Calculated properties

In experiments on unstrained AlN (hexagonal, P63mc), the band gap is 6.28 eV (0 K). wurtzite aluminum nitride (ε_[11-20] = +0.75%, uniaxial) was studied in GW (G0W0@PBE), where its theoretical electronic band gap equals 5.73 eV.

When Ga0.5In0.5Sb (alloy, F-43m) is measured, the band gap is 0.34 eV. Within DFT (r2SCAN), GaInSb2 in Cm is found to have a theoretical electronic band gap of 0.00 eV.

GaIn2P3 in P3m1 was studied in HSE06@PBE, where its theoretical electronic band gap equals 1.30 eV.

Within hybrid DFT (HSE06), HgCdSeTe in R3m (lattice fixed to that of MgHgSeTe) is found to have a theoretical electronic band gap of 0.50 eV.

Within B3LYP, LuScO3 (lutetium scandate) in P3m1 is found to have a theoretical electronic band gap of 5.61 eV.

ZnMg2O3 in P-3m1 (biaxially strained by +2.4% in the (0001) plane, cell otherwise fixed) was studied in DFT (r2SCAN), where its theoretical electronic band gap equals 3.49 eV.

Mg3CdCu2Te6 in Pm was studied in DFT (PBE), where its theoretical electronic band gap equals 0.00 eV.

Within HSE06@PBE, Li3PS2Se2 in Fmm2 (uniaxially strained by -4.5% along [001], zero transverse strain) is found to have a theoretical electronic band gap of 2.59 eV.

Within PBE0@PBE, Ga2In2SSe3 in P3m1 (+2% isotropic strain within the (0001) plane) (remark: doubtful: the step to a band edge, which was taken from another method's bands, may not hold here) is found to have a theoretical electronic band gap of 0.82 eV.

Zr4HfO10 in I4/mmm (-0.75% isotropic strain within the (001) plane) was studied in DFT (PBE), where its theoretical electronic band gap equals 3.29 eV.

Within PBE0@PBE, Li8S3O in Pm-3m (+1.5% isotropic strain within the (001) plane) is found to have a theoretical electronic band gap of 4.66 eV.

MgSrBaTeO6 in F-43m was studied in GW (G0W0@PBEsol), where its theoretical electronic band gap equals 4.51 eV.

Within optB88-vdW, Zr2SSeTe2 in P3m1 (ε_[1-100] = +2%, uniaxial) is found to have a theoretical electronic band gap of 0.00 eV.

SnTi2O6 in C222 was studied in PBEsol0, where its theoretical electronic band gap equals 5.80 eV.

Experimentally, Al2S3 (P61) has a band gap of 4.1 eV. Within HSE06@PBE, Al2S3 (aluminium sulfide) in Cc is found to have a theoretical electronic band gap of 3.90 eV.

InY2N3 in I4/mmm was studied in PBE0@PBE, where its theoretical electronic band gap equals 2.60 eV.

Within hybrid DFT (HSE06), La2GeSiO7 in Cm is found to have a theoretical electronic band gap of 6.01 eV.

In experiments on SnO2 (P42/mnm), the band gap is 3.6 eV (n-type). Within HSE06@PBE, SnO2 (tin dioxide) in P6222 is found to have a theoretical electronic band gap of 3.72 eV.

Sn5S3Se7 in P3m1 was studied in WC, where its theoretical electronic band gap equals 0.50 eV.

AlGaSe3 in Pmn21 was studied in PBE+D3(BJ), where its theoretical electronic band gap equals 0.57 eV.

Experimentally, Zn3CdO4 (alloy, P63mc) has a band gap of 2.46 eV (film, near-band-edge luminescence). Within HSE06@PBE, Zn3CdO4 in P3m1 is found to have a theoretical electronic band gap of 1.67 eV.

In experiments on SrTiN2 (P4/nmm), the band gap is 1.63 eV (polycrystal, optical absorption edge). SrTiN2 in P4/nmm was studied in GW (G0W0@PBE), where its theoretical electronic band gap equals 1.88 eV.

TiSiC2 in P3m1 was studied in optB88-vdW, where its theoretical electronic band gap equals 0.88 eV.

Experimentally, unstrained BaTiO3 (Pm-3m) has a band gap of 3.41 eV (thermal gap from high-temperature equilibrium conductivity (above 600 C), conductivity minimum vs PO2). BaTiO3 (BTO) in Pm-3m (lattice fixed to that of PbTiO3) was studied in DFT-LDA, where its theoretical electronic band gap equals 1.84 eV.